Simulation summary

| crystal | symmetry | case | functional | remark | result | observed |
|---|---|---|---|---|---|---|
| InAlSe₃ | R3c | at the lattice parameters of InAlS₃ | PBEsol+D3 | - | calculated min. direct gap 1.414 eV | - |
| NaInTe₂ | P3̄m1 | - | DFT (r2SCAN) | - | heat of formation -0.71 eV/atom | - |
| Ti₃Ag | Pm3̄n | (001) plane strained biaxially by -2% | DFT (PBEsol) | without LO-TO splitting | highest Γ-point phonon frequency 311 1/cm | - |
| L12 Ni₃In | - | - | PBEsol+SOC | - | density of states N(E) averaged over approximately E_F ± 0.2 eV 1.043 states/eV per atom; highest spin moment of any atom 0.245 Bohr magnetons; maximum magnitude of the site-projected orbital moment 0.020 Bohr magnetons | - |
| Zn₄Hg₂Se₂TeS₃ | C2 | - | DFT (r2SCAN) | - | heat of formation -0.61 eV/atom | - |
| Sc₂Te | P6₃mc | - | DFT (r2SCAN) | - | atomic volume 26.4 Å3/atom | - |
| ordered In₀.₇₅Al₀.₂₅Sb | I4̄2m | - | hybrid DFT (HSE06) | - | atomic volume 33.5 Å3/atom | - |
| NaAlVO₄ | I4̄ | - | hybrid DFT (HSE06) | - | highest spin moment of any atom 0.786 Bohr magnetons | - |
| ordered Ge₀.₅Si₂.₅C | Pmm2 | +1.2% [100] uniaxial strain | r2SCAN+SOC | - | energy relative to the unstrained structure 1.475 meV atom⁻¹; uniaxial normal stress (compression negative) 2.644 GPa | - |
| LaYInCd | F4̄3m | - | SCAN+rVV10 | - | atomic volume 28.0 Å3/atom | - |
| HfZr2TaN4 | P3m1 | - | r2SCAN+SOC | - | density of states N(E) averaged over approximately E_F ± 0.2 eV 0.342 states/eV per atom | - |
| Pb₃Hg₂SSe₄ | R3m | - | DFT (r2SCAN) | - | atomic volume 34.3 Å3/atom | - |
| fluorite-type AuIn₂ | - | - | optB88-vdW | - | atomic volume 25.3 Å3/atom | volume = 22.91 Å³/atom (diffraction) |
| Hf₂Ir₂BiSb | P4̄m2 | - | r2SCANh | - | calculated band gap E_g 1.02 eV | - |
| CsKCa₂As₂ | P4mm | at the lattice parameters of CsKCa₂P₂ | DFT (PBEsol) | without LO-TO splitting | highest Γ-point phonon frequency 237 1/cm | - |
| MgIn₂ | Cmmm | - | DFT (PBEsol) | - | heat of formation -0.08 eV/atom | - |
| HfW₄Se₁₀ | P3̄m1 | - | hybrid DFT (HSE06) | - | density of states N(E) averaged over approximately E_F ± 0.4 eV 0.329 states/eV per atom | - |
| Ca₃CoO₆ | C2/m | - | DFT (PBEsol) | - | atomic volume 12.0 Å3/atom | - |
| AgCuIn2Se4 | I-42m | - | TPSS | - | calculated band gap E_g 0.00 eV | AgCuIn2Se4 (alloy, I-42d): band gap = 1.09 eV (film, 300 K, optical transmission) |
| SrGaAlTe₄ | P4/nbm | - | hybrid DFT (HSE06) | without LO-TO splitting | highest Γ-point phonon frequency 344 1/cm | - |
| MnFe2Ni | I4/mmm | +2% biaxial strain in the (001) plane, other dimensions held | HSE12s | - | net spin moment 2.92 μ_B/atom | - |
| V2In2N | R-3m | - | r2SCAN+SOC | - | heat of formation -0.53 eV/atom | - |
| Ag₂CuTaTe₄ | P4̄2m | pressure: 6 GPa | r2SCANh | - | calculated band gap E_g 1.58 eV | - |
| BiSbO₃ | Pna2₁ | - | DFT (PBEsol) | - | relative permittivity ε_r (electronic contribution, averaged over directions) 5.702; orientationally averaged refractive index in the long-wavelength limit 2.388 | - |
| Hg₂Zn | P3̄m1 | - | hybrid DFT (HSE06) | doubtful | ⟨v_F⟩ 12.81 10⁵ m/s | - |
| MgCd5S4Se2 | Cm | - | evGW0@PBEsol | - | calculated band gap E_g 2.15 eV | - |
| IrAl₂ | Fm3̄m | - | hybrid DFT (HSE06) | - | density of states N(E) averaged over approximately E_F ± 0.2 eV 0.355 states/eV per atom; ⟨v_F⟩ 10.15 10⁵ m/s | - |
| GeTiO3 | R-3 | - | DFT (PBEsol) | - | lowest zone-centre optic mode frequency (negative when imaginary) 99.35 1/cm; isotropic average of the lattice thermal conductivity tensor at 300 K 9.680 W/m·K; lattice thermal conductivity perpendicular to the c axis at 300 K 14.17 W/m·K; mean phonon thermal conductivity κ_ph at 300 K, excluding phonon-isotope scattering 9.774 W/m·K | - |
| TaRu₂In | Fm3̄m | - | SCAN | - | density of states N(E) averaged over approximately E_F ± 0.2 eV 0.123 states/eV per atom | - |
| MgCrO₂ | P4/mmm | - | SOGGA | not the ground state | atomic volume 9.6 Å3/atom | - |
| Pb3HgSeTe3 | Amm2 | - | r2SCAN+SOC | - | atomic volume 33.9 Å3/atom | - |
| MgAg₂SiS₄ | I4̄2m | pressure: 4 GPa | r2SCAN+D3(BJ) | - | calculated band gap E_g 2.23 eV | - |